Computed values

crystal & space group & system & method & volume [Å³ per atom] & experiment \\
\hline
ordered Ge$_{0.25}$Si$_{0.75}$ & P$\bar{4}$m2, No. 115 & biaxially strained by -0.75% in the (001) plane & DFT-r2SCAN & 20.5 & - \\
Mg2VO3 & C2/m & - & MS1 & 9.6 & - \\
CrMo$_{4}$ & I4/m, No. 87 & - & DFT-r2SCAN & 14.8 & - \\
NbMo$_{2}$VC$_{4}$ & Cmmm, No. 65 & - & DFT-PBEsol & 10.0 & - \\
Y2AuAg3 & P4mm & - & r²SCAN+rVV10 & 20.8 & - \\
ordered Mg$_{0.5}$Zn$_{0.5}$O & Cmmm, No. 65 & - & rigid-ion Morse (force field) & 12.4 & - \\
BaZnO$_{2}$ (barium zincate) & Cmcm, No. 63 & at p = 15 GPa & rigid-ion Morse (force field) & 13.6 & BaZnO2 (P3121) at ambient pressure: volume = 17.00 Å³/atom (diffraction) \\
Rb$_{2}$H$_{2}$Te & C2/c, No. 15 & biaxially strained by +1.6% in the (100) plane & r²SCAN+D3(BJ)-ATM & 30.7 & - \\
Pd$_{3}$Se$_{2}$ & R32, No. 155 & - & MACE-MPA-0 (machine-learned potential) & 19.4 & - \\
ZnSr$_{2}$SeO$_{6}$ & Fm$\bar{3}$m, No. 225 & - & DFT-PBEsol & 11.5 & - \\
AuRb$_{2}$H$_{5}$ & I4mm, No. 107 & biaxially strained by +3.6% in the (001) plane & WC & 19.8 & - \\
Ga2B2AsBi3 & C2 & - & vdW-DF3-opt2 & 23.8 & - \\